We ran hybrid DFT (HSE06) on baddeleyite-type TiO2 (P21/c) and found that its calculated largest energy gap near the Fermi level is 3.931 eV and its calculated occupied-unoccupied gap is 3.931 eV. In experiments on TiO2 (anatase, I41/amd), the band gap is 3.2 eV. When gold substituting for silver in monoclinic AgAs2 (P21/c) (substituted fraction x = 1/8) is calculated with sX-LDA, the calculated largest energy gap near the Fermi level is 0.637 eV and the calculated occupied-unoccupied gap is 0.637 eV.